Simulation summary

Formula	Space group	System	Method	Result	observed
LaCrOS₂	No. 62	evaluated at temperature T = 300 K	r²SCAN	cubic forces at classical thermal displacements percent of harmonic 14; four phonon percent of heat carrying phonons scattering 4; tunnelling percent of conductivity 2	-
YBi₂O₄I	No. 123	evaluated at temperature T = 600 K	r²SCAN	median speed (heat carriers along the best direction) 1.7 km/s; median lifetime (heat carriers along the best direction) 4.1 ps	-
K₂Cu₂ThS₄	No. 12	-	r²SCAN	computed least direct gap with spin-orbit coupling 1.28 eV	optical gap = 2.17 eV (at an unstated temperature, by optical spectroscopy)
AgMgPt₂O₆	No. 65	evaluated at temperature T = 600 K	r²SCAN	median speed (heat carriers along the best direction) 2.7 km/s; median lifetime (heat carriers along the best direction) 5.8 ps	-